Calculations on HfPbSe₃Te (space group #156) ((0001)-plane biaxial strain: +1.6%) with HSE06+D3(BJ) yield a V/N of 26 Å³ per atom.
Calculations on HgPb₂Br₄ (space group #12) with DFT-PBEsol yield a V/N of 37 Å³ per atom.
Calculations on NaLi₂BiI₆ (space group #146) with DFT-PBEsol yield a V/N of 34 Å³ per atom.
With PET-OMat-S (machine-learned potential), we obtain for PtCu₂Al (space group #216) a V/N of 13 Å³ per atom.
With hybrid DFT (HSE06), we obtain for BaSrSnS₄ (space group #40) a V/N of 29 Å³ per atom.
With vdW-DF-cx, we obtain for 2H-WTe₂ a V/N of 25 Å³ per atom.
Calculations on ScCoSi (space group #129) with HISS yield a V/N of 15 Å³ per atom.
Calculations on CsZnAs (space group #63) with MACE-MPA-0 (machine-learned potential) yield a V/N of 32 Å³ per atom.
Calculations on Cs₂K₂ZnP₂ (space group #166) ((11-20)-plane biaxial strain: +1.5%) with PET-MAD-S 1.6 (machine-learned potential) yield a V/N of 39 Å³ per atom.
With DFT (r2SCAN), we obtain for Nb₃Ru (space group #225) a V/N of 17 Å³ per atom.
With DFT (r2SCAN), we obtain for BaPtSi₃ (space group #107) a V/N of 20 Å³ per atom.
With optB88-vdW, we obtain for Ta2AuAl (space group Cmm2) a V/N of 17 Å³ per atom.
Calculations on Cd₇S₆Se (space group #160) with Stillinger-Weber (force field) yield a V/N of 25 Å³ per atom.
With DFT (LDA), we obtain for NaGaIn2Cl6 (space group R-3) a V/N of 24 Å³ per atom.
Calculations on Nb₁₀FeCo (space group #139) with HSEsol yield a V/N of 17 Å³ per atom.
With hybrid DFT (HSE06), we obtain for Zn5S2SeTe2 (space group Cm) (-1% biaxial strain in the (001) plane) a V/N of 24 Å³ per atom.
With DFT-PBEsol, we obtain for Ti2HfGa5 (space group I4mm) a V/N of 16 Å³ per atom.
Calculations on YGaO2S (space group P4mm) with vdW-DF3-opt2 yield a V/N of 15 Å³ per atom.
Calculations on ilmenite-type NiTiO₃ (uniaxial strain ε = -1.5% along [0001]) with DFT (r2SCAN) (remark: not the ground state) yield a V/N of 10 Å³ per atom. In experiments on unstrained NiTiO3 (R-3), the volume is 10.08 Å³/atom (diffraction).
With OFR2, we obtain for BaLaCuO₄ (space group #107) a V/N of 14 Å³ per atom.
Calculations on roquesite (CuInS₂) ((001)-plane biaxial strain: +1%) with SOGGA yield a V/N of 21 Å³ per atom. As measured, unstrained CuInS2 (I-42d) has a volume of 21.22 Å³/atom (diffraction).
Calculations on ScBiSe (space group #139) with hybrid DFT (HSE06) yield a V/N of 25 Å³ per atom.
Calculations on chalcopyrite CdSiAs₂ with DFT (r2SCAN) yield a V/N of 24 Å³ per atom.
Calculations on Ba₄Po₃S (space group #221) with PBEsol+SOC yield a V/N of 42 Å³ per atom.